Computed values

Within DFT-PBEsol, NbVLi2O6 (space group R3) is found to have a V/N of 9.9 Å³/atom. In the lab, LaAs (Fm-3m) shows a volume of 28.72 Å³/atom (diffraction). rock-salt LaAs (space group Fm-3m) was studied in DFT-PBE, where its V/N equals 29.7 Å³/atom. Within MACE-MPA-0 (machine-learned potential), InCu2YO4 (space group C2/m) is found to have a V/N of 15.2 Å³/atom. 6H-GeC (space group P63mc) (started as P63mc) was studied in GFN1-xTB (tight binding), where its V/N equals 12.4 Å³/atom. Within DFT-PBE, Sn2Si3Ge5 (space group Imm2) (+2% biaxial strain in the (001) plane) is found to have a V/N of 25.4 Å³/atom. Within DFT-PBEsol, NbTiSr2O6 (space group P4/mmm) (+3% uniaxial strain along [100]) is found to have a V/N of 12.6 Å³/atom. GaCuBr4 (space group C2/m) was studied in PBE+D3(BJ), where its V/N equals 24.8 Å³/atom. Within MACE-MPA-0 (machine-learned potential), ZrTaC2 (space group Pmm2) (+0.5% biaxial strain in the (010) plane) is found to have a V/N of 12.6 Å³/atom. Within PET-OMat-S (machine-learned potential), In2PAs (space group P3m1) (P3m1 order with 25% unlike pairs) is found to have a V/N of 28.0 Å³/atom. Within DFT-PBEsol, NiPt2CoSi4 (space group Pm) (-1% biaxial strain in the (010) plane) is found to have a V/N of 13.2 Å³/atom. Within DFT (LDA), Ca4P2O (space group I4/mmm) is found to have a V/N of 20.7 Å³/atom. Within GFN1-xTB (tight binding), B3InN2As2 (space group P3m1) is found to have a V/N of 12.1 Å³/atom.